Calculated properties

- rhombohedral SnGeSSe [R3m, No. 160]: LDA min. optical phonon freq. at Γ (imag. as negative) 67.40 1/cm
- monoclinic Cd₃HgZnS₅ (cadmium mercury zinc sulfide) [Cm, No. 8]: r²SCAN min. optical phonon freq. at Γ (imag. as negative) 26.67 1/cm
- monoclinic Rb₂SrBaBr₆ (rubidium strontium barium bromide) [P2₁/c, No. 14]: SevenNet-0 (machine-learned potential) min. optical phonon freq. at Γ (imag. as negative) 15.58 1/cm
- monoclinic Pt₃PdSi₄ (platinum palladium silicide) [Pm, No. 6]: PET-OMat-S (machine-learned potential) min. optical phonon freq. at Γ (imag. as negative) 11.68 1/cm
- hexagonal InGaS₂ (indium gallium sulfide) [P6̄m2, No. 187]: SevenNet-0+D3(BJ) (machine-learned potential) min. optical phonon freq. at Γ (imag. as negative) 25.47 1/cm
- rock-salt LaSb [Fm-3m], -1% biaxial strain in the (001) plane: PBE min. optical phonon freq. at Γ (imag. as negative) 113.6 1/cm
- tetragonal SrRu₂As₂ (strontium ruthenium arsenide) [I4/mmm, No. 139]: PET-OMAD-S (machine-learned potential) min. optical phonon freq. at Γ (imag. as negative) 105.7 1/cm
- tetragonal PbCdF₄ (lead cadmium fluoride) [P4/mmm, No. 123]: LDA (remark: doubtful) min. optical phonon freq. at Γ (imag. as negative) 86.03 1/cm
- tetragonal rutile tin(IV) oxide, +2% biaxial strain in the (001) plane: PBE+D3 min. optical phonon freq. at Γ (imag. as negative) 103.2 1/cm
- zinc-blende ZnS [F-43m], +1.5% uniaxial strain along [111]: PBEsol min. optical phonon freq. at Γ (imag. as negative) 273.2 1/cm, orientationally averaged electronic relative permittivity εr,∞ 6.072, zero-frequency electronic refractive index (directional average) 2.464, refractive index difference ne − no 0.020; vs measured: unstrained ZnS (cubic, F-43m): electronic permittivity = 5.1 (298 K); unstrained ZnS (wurtzite, P63mc): size of the birefringence = 0.004 (single crystal, at 1400 nm); unstrained ZnS (zincblende, F-43m): refractive index = 2.3
- Li6CdCl8 [Fm-3m]: LDA min. optical phonon freq. at Γ (imag. as negative) 78.93 1/cm
- tetragonal TiZrPbSrO₆ [I4̄, No. 82]: SevenNet-l3i5 (machine-learned potential) min. optical phonon freq. at Γ (imag. as negative) -55.47 1/cm
- monoclinic GeSn₂N₄ [P2₁/m, No. 11], +5.4% shear strain between [100] and [010]: MACE-MPA-0 (machine-learned potential) min. optical phonon freq. at Γ (imag. as negative) 67.66 1/cm
- hexagonal WP (tungsten monophosphide) [P6̄m2, No. 187]: PBE min. optical phonon freq. at Γ (imag. as negative) 388.3 1/cm
- cubic intermetallic Au₃La [Fm3̄m, No. 225], on the lattice of Mg3La: vdW-DF-cx min. optical phonon freq. at Γ (imag. as negative) 19.68 1/cm
- tetragonal scheelite NaO₄I, +1.5% biaxial strain in the (001) plane: PBE min. optical phonon freq. at Γ (imag. as negative) 86.73 1/cm, orientationally averaged electronic relative permittivity εr,∞ 3.071, zero-frequency electronic refractive index (directional average) 1.753; vs measured: unstrained NaO4I (I41/a): refractive index = 1.705 (powder, at 589 nm, in the basal plane, grain immersion in white light)